DFT results

| Compound | Space group | Case | Functional | Remark | Result | experimental value |
|---|---|---|---|---|---|---|
| Be2Cd2SeTe3 | Fmm2 | - | HISS | - | calculated smallest direct gap 2.521 eV | - |
| Hg3STe2 | Imm2 | - | BEEF-vdW | - | volume 34.6 Å³/atom | - |
| Ta4W | No. 166 | - | PET-OMAD-S (machine-learned potential) | - | lowest optical phonon at the zone centre (negative if imaginary) 102.2 cm⁻¹ | - |
| In5Ga2As3P4 | No. 160 | - | LC-ωPBE | - | calculated smallest direct gap 5.135 eV | - |
| TiIr2In | No. 123 | same cell size and shape as ScIr2In | DFT (PBEsol) | - | calculated band gap 0.00 eV | - |
| Mg2CaBN3 | No. 194 | under biaxial strain of -1.5% in the (0001) plane | HSE12 | - | calculated band gap 1.21 eV | - |
| Y2SiS | No. 166 | - | HSE06 hybrid DFT | - | lowest optical phonon at the zone centre (negative if imaginary) 132.4 cm⁻¹ | - |
| Mg2ZnS3 | No. 193 | - | HSE06+BSE | - | refractive index at 589 nm with excitons 2.524 | - |
| ZrPdNiAl | No. 216 | - | HSEsol | - | density of states within about 0.2 eV of the Fermi level 0.576 states/eV per atom; mean Fermi velocity 4.491 10⁵ m/s | - |
| hafnium(IV) oxide (HfO2) | No. 12 | same cell size and shape as TiO2 | HSE06+BSE | - | binding energy of the lowest direct exciton 0.679 eV; refractive index at 589 nm with excitons 2.068 | unstrained HfO2 (phase not stated): refractive index = 1.95 (infrared) |
| Sn2PtS4Se2 | No. 12 | +1% biaxial strain in (100), no Poisson relaxation | r2SCAN+D3(BJ) | without LO-TO splitting | highest zone-center phonon 323 cm-1 | - |
| Ge8SSe3Te4 | No. 166 | - | DFT-LDA | doubtful: it includes the strain energy of another functional's geometry | formation energy -0.15 eV/atom | - |
| Mg2Cu | No. 194 | - | MS1 | - | formation energy -0.05 eV/atom | Mg2Cu (Fddd): formation enthalpy = -29.41 kJ/mol (calorimetry) |
| Fe6ZnGe | No. 123 | under biaxial strain of -1.6% in the (001) plane | AM05 | - | magnetic moment 1.75 μB/atom | - |
| Ti2WGe2Si4 | No. 21 | - | DFT (PBEsol) | - | volume 14.1 Å³/atom | - |
| K4PdPtH4 | No. 65 | - | PET-MAD-S 1.6 (machine-learned potential) | - | shear modulus (Hill average) 13.56 GPa; Young's modulus (Hill average) 33.70 GPa; Poisson's ratio (Hill average) 0.242; longitudinal speed of sound in a polycrystal 3.244 km/s; transverse speed of sound in a polycrystal 1.892 km/s; elastic Debye temperature 229.3 K | - |
| 3R-MoS2 | R3m | -1% uniaxial strain along [1-100] | PET-MAD-S 1.6+D3(BJ) (machine-learned potential) | - | volume 17.7 Å³/atom | unstrained MoS2 (R3m): volume = 17.73 Å³/atom (diffraction) |
| MgPd5 | Cmmm | - | vdW-DF-cx | - | volume 14.9 Å³/atom | - |
| Na2GeBr2Cl2 | No. 65 | uniaxially strained by +3% along [010] | DFT (PBEsol) | - | lowest optical phonon at the zone centre (negative if imaginary) 40.98 cm⁻¹; mean electronic relative permittivity 3.629; long-wavelength refractive index (mean over directions) 1.905 | - |
| Ba3CaFeRuO9 | No. 156 | - | SCAN | - | largest spin moment on one atom 2.318 μB | - |
| Sc2SnN3 | No. 71 | - | DFT (PBEsol) | - | lowest optical phonon at the zone centre (negative if imaginary) 88.31 cm⁻¹ | - |
| AgSnSb | F-43m | - | DFT (PBEsol) | - | bulk modulus 68 GPa | - |
| LiMgSeCl | No. 160 | - | DFT (PBEsol) | - | volume 24.1 Å³/atom | - |
| RbLiZnTe2 | P3m1 | - | r2SCAN meta-GGA | - | density 4.425 g/cm³; mean distance to the nearest neighbour 2.864 Å; lattice constant a 4.550 Å; lattice constant c 8.642 Å; mean distance from the Rb site to its 9 nearest neighbours 3.801 Å | - |